Simulation summary

Q: What does DFT (PBEsol) give for a (11-20)-oriented surface of Cd4SnS3Te2 [R3m] (4.1 Å film) (remark: doubtful: the cells may differ in a second way, such as a distortion that only some of them made, so their differences needn't come from the stated change)?
A: The surface energy is 0.2 J/m2.

Task: estimate the DFT-LDA result for the Ga_Si defect in CsCl-type iron monosilicide (1 in 16) (remark: doubtful: it includes the strain energy of another functional's geometry).
Answer: substitution energy 0.6 eV

Task: estimate the r²SCAN+D3(BJ) result for Sb6S4Se2Te3 [Cm].
Answer: mean electron effective mass 0.23 m_e

Q: What does DFT (PBEsol) give for La3Cu [Pnma]?
A: The formation energy is 0.0 eV/atom.

Task: estimate the r2SCAN meta-GGA result for the H_i[0] defect in InGa2P3 [P-4m2] (24-atom cell).
Answer: calculated gap between filled and empty levels 0.000 eV

Task: estimate the HSE06 hybrid DFT result for a (010)-oriented slab of RhCu5 (about 7 Å thick, with Ni for the outermost Cu).
Answer: calculated band gap 0.0 eV

Task: estimate the r2SCAN meta-GGA result for a (100)-oriented surface of CoNi3Al3 [Imm2] (5.3 Å film).
Answer: density of states within about 0.2 eV of the Fermi level 0.571 states/eV per atom, spin polarisation near the Fermi level -17.80 % and largest spin moment on one atom 1.959 μB

Task: estimate the r2SCAN meta-GGA result for a neutral Zn-on-Fe antisite in Fe2ZnAl [P4/mmm] (32-atom cell, from the pure elements).
Answer: formation energy 0.3 eV

Task: estimate the HSE06 hybrid DFT result for InAlPAs [P2221].
Answer: calculated band gap 2.0 eV

Task: estimate the r2SCAN meta-GGA result for the Si_Ge defect in Pd7InGe2 [Fmmm] (1 in 6).
Answer: density of states within about 0.4 eV of the Fermi level 0.290 states/eV per atom

Task: estimate the BEEF-vdW result for the Si_Ni defect in D011 nickel trialuminide (1 in 8).
Answer: density of states within about 0.4 eV of the Fermi level 0.275 states/eV per atom

Task: estimate the HSE06 hybrid DFT result for a (001)-oriented slab of AuBiO2 (about 12 Å thick (on the ordered crystal's own axes), with As for the outermost Bi).
Answer: ionization energy 6.1 eV

Q: What does CHGNet 0.3.0 (machine-learned potential) give for Ti2Cu2Al11Ga [P1] (close pair) (remark: doubtful: the cells may differ in a second way, such as a distortion that only some of them made, so their differences needn't come from the stated change)?
A: The interaction energy of the pair (negative for attraction) is -0.025 eV.

Task: estimate the HSE06 hybrid DFT result for a (100)-oriented surface of Al6AsSb5 [C2] (19.3 Å film).
Answer: calculated smallest direct gap 1.213 eV

Q: What does r²SCAN+SOC give for the (001) surface of ZrCd [P4/nmm] (8.9 Å film)?
A: The density of states within about 0.2 eV of the Fermi level is 1.410 states/eV per atom.

Q: What does HISS give for a (010)-oriented surface of InGa3N3As [Cm] (7.0 Å film)?
A: The calculated band gap is 2.0 eV.

Q: What does DFT (PBEsol) give for Ag substituting for Pt (next to 5 Al and 7 Pt) in Pt5Al3 [Pbam] (1 in 20)?
A: The density of states within about 0.4 eV of the Fermi level is 0.308 states/eV per atom.

Task: estimate the PBEsol+DMFT result for the (0001) surface of Mn2Ga2Si [P-3m1] (10.0 Å film).
Answer: largest lasting moment of a d shell in the paramagnet 2.968 μB and largest instantaneous moment of a d shell 3.243 μB

Task: estimate the PBE0 result for Ba3Al2Sn3 [P21/m].
Answer: calculated gap between filled and empty levels 0.000 eV

Task: estimate the r2SCAN meta-GGA result for Cr substituting for Si (site 3 of 3) in 6H-SiC [P63mc] (1 in 24).
Answer: net spin moment of the cell 2 μB and largest spin moment on one atom 1.830 μB

Task: estimate the HSE06 hybrid DFT result for lead hafnate [R3c].
Answer: calculated widest gap near the Fermi level 4.163 eV and calculated gap between filled and empty levels 4.163 eV
When PbHfO3 (perovskite, Pbam) is measured, the band gap is 3.4 eV (optical measurement).

Q: What does DFT (PBEsol) give for the I_Te defect in AgHg2InTe4 [I-42m] (1 in 16)?
A: The calculated gap between filled and empty levels is 0.000 eV.

Task: estimate the DFT (PBEsol) result for In substituting for Zn (next to 4 Te) in Zn5STe4 [Cm] (1 in 25) (remark: doubtful).
Answer: substitution energy 1.2 eV

Q: What does r²SCAN+rVV10 give for the (10-10) surface of CaMgSc2Zn4 [R-3m] (4.1 Å film)?
A: The work function is 3.3 eV.